First-principles data

Ag$_{5}$Al$_{6}$ (space group Immm), at 6 GPa
functional: GGA-PBEsol
volume: 15.9 Å³ per atom

MgLaNi$_{2}$Ga$_{2}$ (space group P$\bar{3}$m1)
functional: SevenNet-l3i5 (machine-learned potential)
volume: 18.3 Å³ per atom

AuGe$_{4}$BiSb$_{4}$ (space group P2), at 3 GPa
functional: HSE
volume: 23.5 Å³ per atom

Si7C5Ge2 (space group R3m), at 1 GPa
functional: r2SCAN+rVV10
volume: 13.1 Å³ per atom

Lu2NO (space group Fd-3m)
functional: GGA-PBEsol
volume: 12.7 Å³ per atom

n-butane (C$_{4}$H$_{10}$), at 3 GPa
functional: PET-OMAD-S+D3(BJ) (machine-learned potential)
volume: 6.0 Å³ per atom

PdNi$_{2}$CuIn$_{6}$ (space group Pm)
functional: GGA-PBEsol
volume: 18.3 Å³ per atom

YSc2In2N5 (space group R3m), +1% uniaxial strain along [0001]
functional: MACE-MPA-0 (machine-learned potential)
volume: 12.9 Å³ per atom

Sr$_{4}$TiRuO$_{8}$ (space group Cmmm)
functional: MACE-MPA-0 (machine-learned potential)
volume: 14.1 Å³ per atom

Sc$_{6}$CN$_{2}$ (space group C2/m)
functional: r²SCAN
volume: 16.5 Å³ per atom

LiBi$_{2}$NbO$_{6}$ (space group R3), R3 order with 71% unlike pairs
functional: PET-MAD-S 1.6 (machine-learned potential)
remark: doubtful: a label or description may not fit the structure that was computed
volume: 13.4 Å³ per atom

VSeS (space group R$\bar{3}$m)
functional: rev-vdW-DF2
volume: 18.5 Å³ per atom

MnCo4Pt (space group P2/m)
functional: GGA-PBEsol
volume: 11.7 Å³ per atom

In2Si2O7 (space group Fd-3m)
functional: HSE
volume: 9.5 Å³ per atom
observed: In2Si2O7 (C2/m): volume 11.89 Å³/atom (300 K, diffraction)

Kr (space group P6$_{3}$/mmc), at 1.5 GPa
functional: DFT-LDA
volume: 32.9 Å³ per atom

Pu$_{2}$Co (space group P$\bar{6}$2m), +1.2% biaxial strain in the (0001) plane
functional: CHGNet 0.3.0 (machine-learned potential)
volume: 21.0 Å³ per atom